## Sc4MgB6 (space group Cmmm)
r2SCAN results
K_0: 118 GPa

## Ta5As4 (space group I4/m)
r2SCAN results
K_0: 138 GPa

## TaSb2 (space group C2/m)
r2SCAN+rVV10 results
K_0: 113 GPa
lab value: bulk modulus = 131.2 GPa (monoclinic, third-order Birch-Murnaghan fit, high-pressure synchrotron XRD)

## BiCl3 (space group R-3c)
r2SCAN results
K_0: 19 GPa

## Sc3Te4 (space group R3m)
r2SCAN+rVV10 results
K_0: 34 GPa

## CsSrAsSe4 (space group Pnma)
r2SCAN+rVV10 results
K_0: 19 GPa

## LiHf2S4 (space group Fd-3m)
r2SCAN+rVV10 results
K_0: 68 GPa

## Ca2FeOsO6 (space group P2_1/c)
r2SCAN+U results
K_0: 173 GPa

## RaTcO3 (space group R-3m)
r2SCAN results
K_0: 112 GPa

## Fe4GeSe6 (space group P-4m2)
r2SCAN results
K_0: 20 GPa

## Si7C9 (space group P3m1)
r2SCAN+rVV10 results
K_0: 241 GPa

## KAu11Ga20 (space group P4mm)
r2SCAN+rVV10 results
K_0: 88 GPa

## LaRh2Be3 (space group P6/mmm)
LDA results
K_0: 141 GPa

## BaMn2Ge2 (space group I4/mmm)
r2SCAN results
K_0: 57 GPa

## TiTa6MnFe8Sb8 (space group F-43m)
r2SCAN results
K_0: 163 GPa

## LuCuO3 (space group Pnma)
r2SCAN+U+rVV10 results
K_0: 202 GPa

## Mn4Al3As3TeSe3 (space group Pmn2_1)
r2SCAN+U results
K_0: 58 GPa

## Mn2Ga3AlO8 (space group R-3m)
r2SCAN+U results
K_0: 188 GPa

## YFeB4 (space group Pbam)
r2SCAN results
K_0: 195 GPa

## YNi4Zn8 (space group I4/mmm)
r2SCAN results
K_0: 126 GPa

## Ca3La7Ce3N13 (space group Cm)
r2SCAN results
K_0: 123 GPa

## ordered Sn0.5Ge0.5Te (space group Cc)
r2SCAN results
K_0: 29 GPa

## hexagonal Gd2O3 (space group P-3m1)
r2SCAN results
K_0: 145 GPa
lab value: Gd2O3 (Ia-3): bulk modulus = 125 GPa (powder, equation of state)

## Cd2NiO4 (space group C2/m)
r2SCAN+U results
K_0: 142 GPa